Simulation summary

hybrid DFT (HSE06) gives SnGe2N4 in I-42d a calculated width of the largest electronic gap close to EF of 2.509 eV and a calculated energy gap between occupied and unoccupied states of 2.509 eV.
hybrid DFT (HSE06) predicts that Ti incorporated on the vanadium sublattice (Ti_V) in V2OF4 in P-1 (sublattice concentration 1/8) has a calculated width of the largest electronic gap close to EF of 1.843 eV, a calculated energy gap between occupied and unoccupied states of 1.843 eV, a net spin magnetization integrated over the cell of 15 Bohr magnetons and a highest spin moment of any atom of 2.304 Bohr magnetons.
DD-r2SCANH predicts that Na2H4AlO4Cl in P4/nmm has a calculated width of the largest electronic gap close to EF of 9.250 eV and a calculated energy gap between occupied and unoccupied states of 9.250 eV.
RS-DDH predicts that V2FeNiSn2 in I-42d has a calculated width of the largest electronic gap close to EF of 0.515 eV and a calculated energy gap between occupied and unoccupied states of 0.515 eV.
DFT (r2SCAN) predicts that a neutral Se vacancy (V_Se) (site 2 of 2) in HgZn7S6Se2 in P3m1 (supercell of 48 atoms) has a calculated width of the largest electronic gap close to EF of 1.376 eV and a calculated energy gap between occupied and unoccupied states of 1.376 eV.
DFT (PBEsol) predicts that Co incorporated on the Zn sublattice (Co_Zn) in ilmenite-type zinc metasilicate in R-3 (sublattice concentration 1/8) (remark: doubtful) has a calculated width of the largest electronic gap close to EF of 1.116 eV.
hybrid DFT (HSE06) gives Sr incorporated on the Na sublattice (Sr_Na) in alpha-sodium monouranate (sublattice concentration 1/8) a calculated width of the largest electronic gap close to EF of 2.457 eV, a calculated energy gap between occupied and unoccupied states of 0.000 eV, a net spin magnetization integrated over the cell of 1 Bohr magnetons and a highest spin moment of any atom of 0.542 Bohr magnetons.
TPSSh predicts that a neutral Sb-on-As antisite (site 3 of 3) in Al6As5Sb in R3 (48-atom cell) has a calculated width of the largest electronic gap close to EF of 2.042 eV and a calculated energy gap between occupied and unoccupied states of 2.042 eV.
DD-PBE0 gives Sn substituting for Cd in CdIn2O4 in I41/amd (1 in 4) a calculated width of the largest electronic gap close to EF of 1.157 eV and a calculated energy gap between occupied and unoccupied states of 1.042 eV.
hybrid DFT (HSE06) gives CsAcTe2 in R-3m a calculated width of the largest electronic gap close to EF of 2.565 eV and a calculated energy gap between occupied and unoccupied states of 2.565 eV.
Measurements on Bi1.5In0.5Se3 (alloy, R-3m) find a band gap of 0.6 eV (film, optical). HSE06+D3(BJ) predicts that Si substituting for Bi (site 2 of 3) in Bi3InSe6 in Cm (1 in 9) has a calculated width of the largest electronic gap close to EF of 0.565 eV, a calculated energy gap between occupied and unoccupied states of 0.565 eV, a net spin magnetization integrated over the cell of 1 Bohr magnetons and a highest spin moment of any atom of 0.215 Bohr magnetons.
In the lab, undoped ZnTiO3 (R-3) shows a band gap of 3.1 eV. r2SCAN+D3(BJ) gives In substituting for Ti in LiNbO3-type ZnTiO3 in R3c (1 in 14) a calculated width of the largest electronic gap close to EF of 3.311 eV and a calculated energy gap between occupied and unoccupied states of 0.000 eV.